## Mg4ZnSe5 (R3m), at 1.5 GPa
GGA-PBEsol results
remark: without LO-TO splitting
highest optical phonon frequency at Γ: 339 1/cm

## Cd3Ga2 (P-3m1), on the lattice of Ag3Ga2
GGA-PBEsol results
remark: without LO-TO splitting
highest optical phonon frequency at Γ: 216 1/cm

## wurtzite-derived Mg2SbN3, -1.6% [001] uniaxial strain
r²SCAN results
remark: without LO-TO splitting
highest optical phonon frequency at Γ: 752 1/cm

## Ga2B4As3N3 (P3m1, #156)
MACE-MPA-0 (machine-learned potential) results
remark: without LO-TO splitting
highest optical phonon frequency at Γ: 947 1/cm

## Cu2PS4 (I-42m, #121), +2.4% equibiaxial strain in (001), other strain components zero
r²SCAN results
remark: without LO-TO splitting
highest optical phonon frequency at Γ: 507 1/cm

## rhombohedral MoS2
vdW-DF-cx results
remark: without LO-TO splitting
highest optical phonon frequency at Γ: 464 1/cm
experimental value: MoS2 (P63/mmc): highest zone-centre phonon = 470 cm⁻¹ (300 K, infrared reflectivity)

## half-Heusler PtTiGe (F-43m, #216), +1.5% biaxial strain parallel to (110)
GGA-PBEsol results
remark: without LO-TO splitting
highest optical phonon frequency at Γ: 244 1/cm

## TlGeI3 (R-3, #148), keeping the TlSnI3 lattice
HSE results
remark: without LO-TO splitting
highest optical phonon frequency at Γ: 176 1/cm

## LaAuAs (I41md)
HSE results
remark: without LO-TO splitting
highest optical phonon frequency at Γ: 214 1/cm

## Sn3Ba2O8 (C2/m, #12), +1.5% equibiaxial strain in (001), other strain components zero
r²SCAN results
remark: without LO-TO splitting
highest optical phonon frequency at Γ: 603 1/cm

## BeBaPH (P3m1, #156)
GGA-PBEsol results
remark: without LO-TO splitting
highest optical phonon frequency at Γ: 1482 1/cm

## Al5CoY (P4/mmm, #123), +1% [100] uniaxial strain
r²SCAN results
remark: without LO-TO splitting
highest optical phonon frequency at Γ: 398 1/cm